Computed values

crystal & symmetry & expt. & functional & cell volume per atom [Å³ per atom] \\
\hline
tetragonal LuKF4 & I41/amd & - & r2SCAN & 14.5 \\
CuO & P6$_2$22, no. 180 & CuO (C2/c): volume 10.13 Å³/atom (diffraction) & r2SCAN & 9.8 \\
Ag2PaF7 & C2/c & - & r2SCAN+rVV10 & 13.1 \\
BaSiF$_6$ & F$\bar{4}$3m, no. 216 & BaSiF6 (R-3m): volume 13.08 Å³/atom (diffraction) & PBE0 & 16.1 \\
WGa$_4$ & Im$\bar{3}$m, no. 229 & - & r2SCAN & 20.0 \\
CaSb$_2$O$_6$ & P4$_2$/mnm, no. 136 & CaSb2O6 (P-31m): volume 13.27 Å³/atom (294 K, diffraction) & PBE & 12.9 \\
LaRh3B & Pm-3m & volume 15.27 Å³/atom (diffraction) & r2SCAN & 15.4 \\
BaAuP & P6$_3$/mmc, no. 194 & - & PBE & 26.1 \\